| Crystal | Symmetry | Case | Method | Calculated bandgap energy [eV] | measured |
|---|---|---|---|---|---|
| NaAlTe2 | P-3m1 | - | HSE | 1.27 | - |
| C4H12Br4FeAs | F-43m | at 3 GPa | evGW0@r2SCAN | 5.24 | - |
| Gd2Rh3Al | R-3m | at 5 GPa | r²SCAN | 0.00 | - |
| cadmium metatitanate | Pnma | [001] axis strained by +1.6%, remaining dimensions unchanged | r²SCAN | 2.58 | unstrained CdTiO3 (Pnma): band gap 2.8 eV (powder, diffuse reflectance) |
| O2Rb5RhSe | P4/mmm | - | DD-r2SCANH | 3.54 | - |
| GaSiZr4 | I422 | - | HSE | 0.00 | - |
| Cd2Ge2Sb3P | C2 | - | HISS+SOC | 0.51 | - |
| Co8Ta2TiW | P-4m2 | P = 6 GPa | PBEsol+DMFT | 0.00 | - |